First-principles data

| crystal | space group | system | experiment | theory | remark | result |
|---|---|---|---|---|---|---|
| orthorhombic CuTi | Pmma | - | - | HSE06 | doubtful: it relaxed to a cell whose proportions differ from the given one's by over 8% | net magnetic moment 0.60 μB/atom |
| monoclinic ordered In₀.₅GaAl₀.₅NP | Pm | - | - | PET-MAD-S 1.6 (machine-learned potential) | - | formation energy -0.39 eV/atom |
| trigonal RuV₂ | P3̄m1 | - | - | HSE06 | without LO-TO splitting | highest zone-center phonon frequency 305 cm-1 |
| orthorhombic HgI | Cmme | - | - | optB88-vdW | - | lowest optical phonon at the zone centre (negative if imaginary) -63.05 cm⁻¹ |
| monoclinic AlAs₂In₂Sb | Cm | - | - | r2SCAN+D3(BJ) | - | computed smallest direct gap 0.562 eV |
| orthorhombic BaCu₂GeSe₄ | I222 | (001) plane strained biaxially by +1.5% | - | OFR2 | - | energy relative to the unstrained cell 2.182 meV/atom; mean in-plane stress, positive in tension 1.069 GPa |
| trigonal GeSi₂ | P3̄m1 | (0001) plane strained biaxially by +1% | - | GW (G0W0 from HSE06) | - | computed band gap 1.22 eV |
| Au3In | Pm-3m | - | - | LDA | - | density of states within about 0.2 eV of the Fermi level 0.309 states/eV per atom; mean Fermi velocity 11.70 10⁵ m/s |
| ScPO3 | R3m | - | - | r2SCAN+D3(BJ)-ATM | - | static dielectric constant 8.6 |
| orthorhombic Ba₄BiO₈Ta | Cmmm | - | - | PBEsol | - | formation energy -2.62 eV/atom |
| rhombohedral Cd₂GeO₆Zn₃ | R3 | - | - | PBEsol | - | volume 13.4 Å³/atom |
| L12 TiNi3 | Pm-3m | - | TiNi3 (D024, P63/mmc): formation enthalpy -140 kJ/mol | PBEsol | - | formation energy -0.50 eV/atom |
| trigonal Co₂SiZn₂ | P3̄m1 | at the lattice parameters of Co₂Al₂Si | - | r²SCAN | - | resistivity times mean free path, ρλ (along c) 29.16 10⁻¹⁶ Ω m² |
| orthorhombic B₄Ba₂CoIr₂Rh | C222 | - | - | HSE06 | - | density of states within about 0.4 eV of the Fermi level 0.169 states/eV per atom; shear modulus (Hill average) 63.29 GPa; Young's modulus (Hill average) 157.7 GPa; highest zone-centre vibration of the computed cell 761.6 cm⁻¹; energy of mixing from BaIrRhB2 and BaIrCoB2 in the I-4m2 structure 1.407 meV/atom; Poisson's ratio (Hill average) 0.246 |
| orthorhombic Ca₃OSi | Imma | -3.6% uniaxial deformation along [010], cell otherwise fixed | - | r²SCAN | without LO-TO splitting | highest zone-center phonon frequency 464 cm-1 |
| trigonal SeTeZr | P3̄m1 | - | - | rVV10 | - | lattice constant a 3.918 Å; lattice constant c 13.01 Å; density 5.717 g/cm³; mean distance to the nearest neighbour 2.793 Å |
| LaHBrI | P63mc | - | - | rVV10 | without LO-TO splitting | highest zone-center phonon frequency 930 cm-1 |
| BeO | I4/m | - | BeO (wurtzite, P63mc): band gap 10.5 eV (approximate value) | PBEsol+D3(BJ) | - | computed smallest direct gap 6.475 eV |
| NaInS2 | R-3m | - | volume 20.76 Å³/atom (diffraction) | r²SCAN | - | volume 20.9 Å³/atom |
| tetragonal GaGeNaS₄ | I4̄ | - | - | PBEsol | - | hole mass (harmonic mean over directions) 0.891 m_e; shear modulus (Hill average) 10.65 GPa; Young's modulus (Hill average) 27.93 GPa; elastic constant C11 48.84 GPa; elastic constant C12 13.82 GPa; elastic constant C13 19.05 GPa |
| Ca2PdH4 | I4/mmm | - | - | MACE-MPA-0 (machine-learned potential) | - | shear modulus (Hill average) 25.49 GPa; Young's modulus (Hill average) 64.27 GPa; elastic constant C11 80.01 GPa; elastic constant C12 13.77 GPa; elastic constant C13 24.84 GPa; elastic constant C33 130.7 GPa |
| trigonal Cu₂F₆Te | P3̄1m | - | - | r²SCAN | - | volume 13.4 Å³/atom |
| AgIn2AsSe2 | I-4m2 | - | - | PBEsol | without LO-TO splitting | highest zone-center phonon frequency 216 cm-1 |
| monoclinic AgBO₂ | Cc | - | - | PBEsol | - | bulk modulus 26 GPa |